Computed values

| Formula | Symmetry | System | Method | Remark | Result | lab value |
|---|---|---|---|---|---|---|
| HfNb5N6 | P-6m2 | - | MACE-MPA-0 (machine-learned potential) | - | volume 11.0 Å³ per atom | - |
| Si2CGe | R3m | - | DFT (r2SCAN) | - | density of states within about 0.2 eV of the Fermi level 0.065 states/eV per atom | - |
| HgZnSe2 | R-3m | - | DFT (LDA) | - | density of states within about 0.2 eV of the Fermi level 0.443 states/eV per atom; mean Fermi velocity 4.750 10⁵ m/s | - |
| PbHgTe2 | R-3m | 1 GPa | DFT-PBEsol | - | volume 29.5 Å³ per atom | - |
| PbSn | I-4m2 | - | DFT-PBE | - | lattice constant a 6.117 Å; lattice constant c 3.306 Å; density 8.749 g/cm³; mean distance to the nearest neighbour 3.168 Å; shortest distance from Pb to its first shell of neighbours 3.168 Å; longest distance from Pb to its first shell of neighbours 3.306 Å | - |
| bismuth(III) sulfide | - | sheet, uniaxial Δa/a0 = +6% at fixed transverse dimensions, with a the shortest lattice vector | HSE06@PBE | - | computed band gap 1.27 eV | - |
| AlB7N6P2 | Pm | 1.5 GPa | PBE+D3(BJ) | - | volume 11.2 Å³ per atom | - |
| cubic Laves phase SrPd2 | Fd-3m | - | RPBE | - | density of states within about 0.2 eV of the Fermi level 0.413 states/eV per atom | - |
| Ge7Sn | Pmn21 | - | DFT-PBEsol | - | shear modulus (Hill average) 39.59 GPa; Young's modulus (Hill average) 98.08 GPa; Poisson's ratio (Hill average) 0.239; Vickers hardness (empirical estimate) 5.979 GPa; longitudinal speed of sound in a polycrystal 4.633 km/s; transverse speed of sound in a polycrystal 2.715 km/s | - |
| Mg3AsH3 | Pm-3m | - | DFT-PBEsol | - | elastic constant C44 29.53 GPa | - |
| BaSrRu2O6 | Amm2 | +1.5% [100] uniaxial strain, lateral dimensions fixed | SevenNet-0 (machine-learned potential) | - | energy relative to the unstrained cell 2.176 meV/atom; uniaxial stress, positive in tension 3.442 GPa | - |
| 4H-ZnS | P63mc | +1% biaxial strain in the (0001) plane | GLLB-SC | - | computed band gap 3.88 eV | unstrained ZnS (4H, P63mc): band gap 3.85 eV |
| ZrTa3Si4 | Pm | +1.8% shear, axes [001] and [010] | DFT-PBEsol | - | mean distance to the nearest neighbour 2.508 Å; shortest distance from Zr to its first shell of neighbours 2.618 Å; longest distance from Zr to its first shell of neighbours 2.794 Å | - |
| Mg3Cd | Pm-3m | - | CHGNet 0.3.0 (machine-learned potential) | - | bulk modulus 35 GPa | - |
| Cs2SnF6 | P-3m1 | - | DFT-PBE | - | shear modulus (Hill average) 8.05 GPa; Young's modulus (Hill average) 21.14 GPa; elastic constant C11 35.78 GPa; elastic constant C12 15.27 GPa; elastic constant C13 11.56 GPa | - |
| copper(II) oxide | - | sheet, keeping the SnO lattice | SevenNet-0 (machine-learned potential) | doubtful; without LO-TO splitting | highest zone-center phonon 493 cm⁻¹ | - |
| cubic potassium aluminate | - | - | PW91 | - | volume 16.5 Å³ per atom | KAlO2 (Pbca): volume 14.35 Å³/atom (diffraction) |
| Cu | Fm-3m | - | WC | - | density of states within about 0.2 eV of the Fermi level 0.286 states/eV per atom; mean Fermi velocity 11.34 10⁵ m/s | - |
| AlInSiGeO7 | P1 | - | B3LYP | - | computed band gap 4.86 eV | - |
| potassium metaantimonate | Fd-3m | - | PW91 | - | computed band gap 1.51 eV | - |
| TiCrC2 | R-3m | +0.75% (11-20) biaxial strain | AM05 | - | computed band gap 0.00 eV | - |
| BaCaV2O6 | P-6m2 | - | MACE-MPA-0 (machine-learned potential) | - | volume 13.6 Å³ per atom | - |
| Ba3MgP2O | P4/mmm | - | DFT-PBE | without LO-TO splitting | highest zone-center phonon 472 cm⁻¹ | - |
| NbW2Mo3 | C2/m | -1.6% (001) biaxial strain | DFT (LDA) | - | longest distance from Mo to its first shell of neighbours 2.736 Å; strain normal to the (001) plane 1.301 % | - |